Simulation summary

ordered BaZr0.5Ti0.5O3 [Amm2, orthorhombic], under biaxial strain of -3% in the (001) plane by GGA-PBE => electron effective mass m* 0.62 mₑ
HfTaSn2S8, 2D sheet by GGA-PBEsol => unit cell dimension a 3.546 Å, b 12.80 Å, mean nearest-neighbor separation 2.502 Å, geometric thickness (center to center of the outermost atoms) 3.020 Å, shortest Hf nearest-neighbour distance 2.526 Å, maximum distance from Hf to its first-shell neighbors 2.567 Å
CoCu [P-3m1, trigonal] by LAK (remark: doubtful: it includes the strain energy of another functional's geometry) => E_f 0.1 eV atom⁻¹
cadmium diiodide, 2D sheet by r²SCAN => ionization energy 6.7 eV
VTaC2 [P-6m2] by GGA-PBEsol => single-crystal elastic constant C13 218.8 GPa, single-crystal elastic constant C33 505.4 GPa, single-crystal elastic constant C44 110.2 GPa, Poisson's ratio ν_H in the Hill approximation 0.302, polycrystalline P-wave velocity 6.947 km s⁻¹, transverse sound velocity v_t of the polycrystalline aggregate 3.699 km s⁻¹
rocksalt common salt by GW (G0W0 from PBE) => calculated direct band gap 8.216 eV; vs measured: band gap = 9.0 eV
BiSbI6, 2D sheet, +0.8% in-plane biaxial strain by WC => ionization energy 6.2 eV
TiSiC2 [Cm, monoclinic], pressure: 2 GPa by PET-OMAD-S (machine-learned potential) => average volume per atom 12 Å³ per atom
WTi3O8 [P2/m, monoclinic], strained +0.75% in shear between [010] and [001] by r²SCAN => calculated band-gap energy 0.0 eV
In2GaP3 [Imm2, orthorhombic], +0.75% uniaxial strain parallel to [100] by GLLB-SC => electron effective mass m* 0.11 mₑ
Cu2BiS3 [P2_1/c, monoclinic], -0.75% uniaxial strain parallel to [100] by GGA-PBEsol => maximum distance from S to its first-shell neighbors 2.283 Å, mean transverse strain ε_trans 0.235 %
ordered Sc0.6In0.4N [Immm, orthorhombic], pressure: 5 GPa by LDA => calculated band-gap energy 0.9 eV
BN [F-43m], -2.4% uniaxial strain along [110] by non-SCC DFTB (tight binding) => strain energy per atom 8.195 meV/atom, tension-positive uniaxial stress -17.89 GPa
InGa5P5As [P3m1, trigonal], +2% strain along [0001], no Poisson relaxation by BLYP => calculated band-gap energy 0.5 eV
divanadium pentoxide [Pbam, orthorhombic] by PET-OMAD-S (machine-learned potential) => average volume per atom 14 Å³ per atom; vs measured: V2O5 (Pmmn): volume = 12.80 Å³/atom (292 K, diffraction)
antifluorite dimagnesium plumbide by GGA-PBE => average volume per atom 28 Å³ per atom; vs measured: volume = 26.62 Å³/atom (diffraction)